First-principles data

TiNbVN<sub>3</sub> in P3m1, under biaxial strain of +0.8% in the (11-20) plane / PBE / atomic volume 9.9 Å3/atom
NiSi2 in Fm-3m, -1.5% uniaxial strain along [001] / PBE / atomic volume 13.6 Å3/atom; vs experiment: unstrained NiSi2 (Fm-3m): volume 13.17 Å³/atom (diffraction)
TiSiP2I2 in Pm, at 0.5 GPa / r2SCAN+D3(BJ) / atomic volume 25.6 Å3/atom
zinc-blende SnS / r2SCAN+rVV10 / atomic volume 33.5 Å3/atom; vs experiment: SnS (Pnma): volume 24.31 Å³/atom (diffraction)
SnSi5C6 in C2, +0.8% biaxial strain in the (100) plane / PBEsol / atomic volume 11.3 Å3/atom
rock-salt AlN / PBE+rVV10L / atomic volume 8.4 Å3/atom; vs experiment: AlN (P63mc): volume 10.43 Å³/atom (diffraction)
Ta<sub>3</sub>Al<sub>5</sub> in Pmmm / PBE / atomic volume 16.4 Å3/atom
HgSO<sub>4</sub> in F-43m / PBE / atomic volume 25.8 Å3/atom; vs experiment: HgSO4 (Pmn21): volume 12.65 Å³/atom (diffraction)
GeSi<sub>2</sub>N<sub>4</sub> in Pm, uniaxially strained by -2% along [010] / PET-OMAD-S (machine-learned potential) / atomic volume 11.0 Å3/atom
γ-Si3N4 in Fd-3m / PBE / atomic volume 8.4 Å3/atom; vs experiment: Si3N4 (P63/m): volume 10.40 Å³/atom (295 K, diffraction)
MoFe<sub>2</sub>Al in I4/mmm / MACE-MPA-0 (machine-learned potential) (remark: doubtful) / atomic volume 12.6 Å3/atom
InGaO<sub>3</sub> in Cm, uniaxially strained by -1.5% along [010] / PET-OMat-S (machine-learned potential) / atomic volume 12.6 Å3/atom; vs experiment: unstrained InGaO3 (P63/mmc): volume 11.42 Å³/atom (diffraction)
BaPbSn<sub>2</sub>O<sub>6</sub> in P4/mmm, uniaxially strained by +0.5% along [001] / PBE / atomic volume 14.3 Å3/atom
WAsBi in Pmn21 / PW91 / atomic volume 23.0 Å3/atom
CdVAsO<sub>6</sub> in P-1 / PET-MAD-S 1.6 (machine-learned potential) / atomic volume 12.0 Å3/atom
awaruite (Ni<sub>3</sub>Fe) / PBE / atomic volume 11.1 Å3/atom; vs experiment: volume 11.14 Å³/atom (diffraction)
ordered In<sub>0.75</sub>Ga<sub>0.25</sub>Se in P3m1, under biaxial strain of -3% in the (0001) plane / PBE+D3(BJ) / atomic volume 27.0 Å3/atom
ordered W<sub>0.375</sub>Mo<sub>0.625</sub> in Cmm2, uniaxially strained by +3.6% along [100] / EAM (force field) / atomic volume 16.0 Å3/atom
Hf2SnO6 in P-3m1 / MACE-MPA-0 (machine-learned potential) / atomic volume 11.0 Å3/atom
TaCu<sub>2</sub>Al in P4mm / r2SCAN / atomic volume 13.8 Å3/atom
In2Ga2As3P in P3m1, +1% biaxial strain in the (10-10) plane / PBE / atomic volume 26.5 Å3/atom
Ga<sub>4</sub>O<sub>3</sub> in P2<sub>1</sub>/m / LDA / atomic volume 12.7 Å3/atom
La<sub>2</sub>TiFeO<sub>6</sub> in R-3, under biaxial strain of -1% in the (0001) plane / PBEsol / atomic volume 11.9 Å3/atom
ordered Mg<sub>0.25</sub>Cd<sub>0.25</sub>Zn<sub>0.5</sub>Se in Cm / PBEsol / atomic volume 24.8 Å3/atom
ordered Ba<sub>0.5</sub>Sr<sub>0.5</sub>Gd<sub>2</sub>O<sub>4</sub> in Pmc2<sub>1</sub> / PBE+U / atomic volume 16.1 Å3/atom
InGaPAs in R3m, -0.75% biaxial strain in the (0001) plane / LDA / atomic volume 23.2 Å3/atom
CaCeCuO<sub>4</sub> in Aem2, under biaxial strain of +1% in the (001) plane / LDA / atomic volume 12.1 Å3/atom
diamond cubic Si in Fd-3m / SCC-DFTB (tight binding) / atomic volume 20.3 Å3/atom; vs experiment: volume 20.02 Å³/atom (298 K, diffraction)
BaSnF4 in P4/nmm, -0.8% biaxial strain in the (001) plane / PBE+D3(BJ) / atomic volume 17.4 Å3/atom
ordered Mg<sub>0.25</sub>Zn<sub>0.75</sub>S in Cm / PBE / atomic volume 20.9 Å3/atom
ordered AlSb<sub>0.25</sub>As<sub>0.75</sub> in P-43m / TPSS / atomic volume 24.8 Å3/atom
ordered Hf<sub>0.25</sub>Ti<sub>0.75</sub>O<sub>2</sub> in Cmmm, under biaxial strain of -1.5% in the (100) plane / GFN1-xTB (tight binding) / atomic volume 9.5 Å3/atom